DFT results

Task: estimate the PBEsol result for NiAs-type aluminum monophosphide [P6₃/mmc, #194] ((112̄0) in-plane biaxial strain of -0.75%).
Answer: cell volume per atom 15.8 Å^3/atom

Q: What does HSE06 give for Cr1 In2 O8 Te1 [Cmmm, #65]?
A: The net magnetization is 0.17 μB per atom.

Q: What does HSE06+D3 give for Bi1 F6 N1 Se2 [Cmmm, #65] (remark: doubtful: two programs disagree under rev-vdW-DF2)?
A: The a-axis length is 7.714 Å and the cell length b is 8.127 Å.

Q: What does r2SCAN give for Fe6 Ge1 In1 [P4/mmm, #123] (sheared by +1.5% between the [110] and [001] axes)?
A: The net magnetization is 1.86 μB per atom.

Task: estimate the PET-MAD-S 1.6 (machine-learned potential) result for Cd6Ag2Ga [P-3m1].
Answer: minimum optical phonon frequency ω_min at the Γ point (imaginary modes negative) 18.89 1/cm

Task: estimate the SG4 result for Pb4Si7C [Pm] (on the lattice of Sn4Si7C).
Answer: near-Fermi-level density of states (DOS, window half-width ≈ 0.4 eV) 0.232 states/eV per atom

Task: estimate the SCAN+rVV10 result for C₁₂H₁₆Cl₂CuN₄O₈ [P1̄, #2].
Answer: formation energy -0.19 eV/atom

Q: What does HSE06 give for kotulskite (palladium monotelluride)?
A: The cell volume per atom is 21.4 Å^3/atom.
In experiments on it, the volume is 21.17 Å³/atom (diffraction).

Q: What does MACE-MPA-0 (machine-learned potential) give for MnNiPt6 [I4/mmm] (remark: without LO-TO splitting)?
A: The highest phonon wavenumber at q = 0 (without LO–TO splitting) is 239 1/cm.

Q: What does SCAN give for Ge2 Hf1 Ni1 Pd2 [P4̄m2, #115] (cell parameters taken from TiPd₂NiGe₂)?
A: The near-Fermi-level density of states (DOS, window half-width ≈ 0.2 eV) is 0.627 states/eV per atom.

Q: What does HSE06+D3 give for Al1 Ga7 S3 Se5 [P3m1, #156] (sheared by +6.75% between the [11̄00] and [112̄0] axes)?
A: The calculated bandgap energy is 1.84 eV.

Q: What does SOGGA give for Al1 C2 Mo3 [P6₃/mmc, #194]?
A: The near-Fermi-level density of states (DOS, window half-width ≈ 0.4 eV) is 0.694 states/eV per atom.